tetragonal gallium orthotantalate (GaTaO4) in I41/amd, No. 141, lattice fixed to that of AlTaO4 by GGA-PBEsol (remark: without LO-TO splitting) -> highest optical phonon frequency at Γ 987 cm^-1
orthorhombic barium titanium oxide (BaTiO3) in Amm2, No. 38, (100) plane strained biaxially by +2.4%, remaining dimensions unchanged by rigid-ion Morse (force field) (remark: doubtful; without LO-TO splitting) -> highest optical phonon frequency at Γ 611 cm^-1 [lab value: unstrained BaTiO3 (Amm2): highest zone-centre phonon 532 cm⁻¹ (Raman scattering)]
trigonal ordered Ga0.5Al0.5N in P3m1, No. 156, -1.5% isotropic strain within the (0001) plane by PET-MAD-S 1.6 (machine-learned potential) (remark: without LO-TO splitting) -> highest optical phonon frequency at Γ 726 cm^-1
NbMoN2 in P-6m2 by PET-OMAD-S (machine-learned potential) (remark: without LO-TO splitting) -> highest optical phonon frequency at Γ 539 cm^-1
Th3Ge2 in P4/mbm, -2.25% biaxial strain in the (001) plane, other dimensions held by PET-OMat-S (machine-learned potential) (remark: without LO-TO splitting) -> highest optical phonon frequency at Γ 197 cm^-1
AgYF2I2 in R3m by PBE+D3(BJ) (remark: without LO-TO splitting) -> highest optical phonon frequency at Γ 569 cm^-1
trigonal sodium palladium carbide Na2PdC2 in P-3m1, No. 164, +1% isotropic strain within the (0001) plane by GGA-PBEsol (remark: without LO-TO splitting) -> highest optical phonon frequency at Γ 1843 cm^-1 [lab value: unstrained Na2PdC2 (P-3m1): highest zone-centre phonon 1862 cm⁻¹ (powder, Raman)]
trigonal copper indium disulfide (CuInS2) in P3m1, No. 156, lattice fixed to that of CuInSe2 by LDA (remark: without LO-TO splitting) -> highest optical phonon frequency at Γ 284 cm^-1 [lab value: unstrained CuInS2 (I-42d): highest zone-centre phonon 328 cm⁻¹ (infrared spectroscopy)]
monoclinic SnGeSi4N8 in Pm, No. 6 by GFN1-xTB (tight binding) (remark: without LO-TO splitting) -> highest optical phonon frequency at Γ 939 cm^-1
monoclinic ruthenium cobalt boride RuCoB2 in P21/m, No. 11 by MACE-MPA-0 (machine-learned potential) (remark: without LO-TO splitting) -> highest optical phonon frequency at Γ 582 cm^-1
orthorhombic GaAlNP in Pmm2, No. 25 by MACE-MPA-0 (machine-learned potential) (remark: without LO-TO splitting) -> highest optical phonon frequency at Γ 498 cm^-1
α-germanium monoselenide, +2% isotropic strain within the (100) plane by LDA (remark: without LO-TO splitting) -> highest optical phonon frequency at Γ 222 cm^-1 [lab value: unstrained GeSe (gamma, hexagonal layered, P63mc): highest zone-centre phonon 269 cm⁻¹ (Raman spectroscopy)]
tetragonal potassium nickel oxide K2NiO2 in I4/mmm, No. 139, -2.4% isotropic strain within the (001) plane by SevenNet-l3i5 (machine-learned potential) (remark: without LO-TO splitting) -> highest optical phonon frequency at Γ 834 cm^-1
tetragonal TaSiAs in P4/nmm, No. 129 by MACE-MPA-0 (machine-learned potential) (remark: without LO-TO splitting) -> highest optical phonon frequency at Γ 341 cm^-1 [lab value: TaSiAs (P4/nmm): highest zone-centre phonon 420 cm⁻¹ (nanostructure, Raman)]
rhombohedral TiSiC2 in R3m, No. 160, -0.75% isotropic strain within the (0001) plane by GGA-PBEsol (remark: without LO-TO splitting) -> highest optical phonon frequency at Γ 759 cm^-1
TaMoS4 in P-6m2 by PBE+D3(BJ) (remark: without LO-TO splitting) -> highest optical phonon frequency at Γ 448 cm^-1
cubic cadmium(II) fluoride, +1.6% isotropic strain within the (111) plane by GGA-PBE (remark: without LO-TO splitting) -> highest optical phonon frequency at Γ 284 cm^-1 [lab value: unstrained CdF2 (Fm-3m): highest zone-centre phonon 315 cm⁻¹ (300 K, Raman scattering)]
orthorhombic lead zirconate titanate 50/50 (Pb2ZrTiO6) in Pmm2, No. 25 by SevenNet-0 (machine-learned potential) (remark: without LO-TO splitting) -> highest optical phonon frequency at Γ 714 cm^-1
cubic silver vanadium niobium oxide Ag2VNbO6 in Fm-3m, No. 225 by MACE-MPA-0 (machine-learned potential) (remark: without LO-TO splitting) -> highest optical phonon frequency at Γ 849 cm^-1
orthorhombic ruthenium diboride, -2.4% uniaxial deformation along [100] by PET-MAD-S 1.6 (machine-learned potential) (remark: without LO-TO splitting) -> highest optical phonon frequency at Γ 827 cm^-1
orthorhombic hafnium disilicide (HfSi2) in Immm, No. 71 by GGA-PBEsol (remark: without LO-TO splitting) -> highest optical phonon frequency at Γ 282 cm^-1
tetragonal Ti-Ru-Fe compound Ti2RuFe in P4/mmm, No. 123 by MACE-MPA-0 (machine-learned potential) (remark: without LO-TO splitting) -> highest optical phonon frequency at Γ 328 cm^-1
rhombohedral ordered AlTe0.5Se0.5 in R3m, No. 160 by vdW-DF-C09 (remark: without LO-TO splitting) -> highest optical phonon frequency at Γ 444 cm^-1
trigonal Al2NP in P3m1, No. 156, -2% isotropic strain within the (0001) plane by PBEsol+D3(BJ) (remark: without LO-TO splitting) -> highest optical phonon frequency at Γ 658 cm^-1